First-principles data

PW91 predicts that a (11-20) surface slab of Al2Mg (slab thickness ca. 7 Å, Miller indices {110} in the underlying cubic lattice, In substitution at the outermost Al positions) has a workfunction of 3.7 eV.

PBEsol gives the (010) surface of Li4GeSiS6 (space group Cm) (5.9 Å film) a valence band maximum below the vacuum level of 5.8 eV.

PBE predicts that a (100)-oriented surface of As2Ga3Sb (space group I-4m2) (thickness t = 6.3 Å) has a ⟨d_NN⟩ of 2.532 Å, a distance between the top and bottom atomic planes of the slab of 4.902 Å and a shortest interatomic distance of 2.492 Å.

LDA gives an indium substitutional on germanium (In_{Ge}) (site 3 of 4) in Ge2N4Si (space group Pm) (site fraction 1/12) (remark: doubtful: it includes the strain energy of another functional's geometry) a substitutional energy of 2.8 eV.

PBE gives Hf4AuCu (space group C2/m) an a of 11.88 Å, a cell parameter along the b axis of 3.219 Å, a length of lattice vector c of 6.433 Å, a density ρ of 13.66 g/cm³, a ⟨d_NN⟩ of 2.903 Å and a lattice parameter β (conventional cell) of 105.6 °.

LDA gives the (110) surface of zinc-blende GaSb (space group F-43m) (12.8 Å film) a valence band maximum below the vacuum level of 4.6 eV. When it is measured, the ionisation energy is 4.91 eV ((110) face).

PBE predicts that a niobium substitutional on titanium (Nb_{Ti}) in C2SiTi (space group R3m) (site fraction 1/7) has an a of 3.193 Å, a length of lattice vector c of 16.20 Å, an average of the 4 shortest interatomic distances from the doping site of 2.045 Å and a relative change in volume per atom of 0.732 %.

PBE predicts that a (010)-oriented surface of CN2Nb3 (space group Immm) (thickness t = 8.8 Å) has a ⟨d_NN⟩ of 2.160 Å, a distance between the top and bottom atomic planes of the slab of 7.020 Å and a shortest interatomic distance of 2.102 Å.

optB88-vdW predicts that a (10-10)-oriented surface of Au5CuSn6 (space group P-3m1) (thickness t = 7.6 Å) has a workfunction of 4.2 eV.

LDA gives CdSiNSb (space group P3m1) (remark: doubtful: it includes the strain energy of another functional's geometry) a formation energy per atom of 0.0 eV per atom.

PBE gives a scandium substitutional on hafnium (Sc_{Hf}) (6-fold site) in Hf7O16Sr2 (space group R-3) (site fraction 1/7) an a of 6.409 Å, a length of lattice vector c of 26.85 Å, an average of the 6 shortest interatomic distances from the doping site of 2.138 Å and a relative change in volume per atom of 0.492 %.

r2SCAN+rVV10 predicts that a (10-11)-oriented surface of Co2CuNi2 (space group R-3m) (thickness t = 6.4 Å) has a workfunction of 4.6 eV.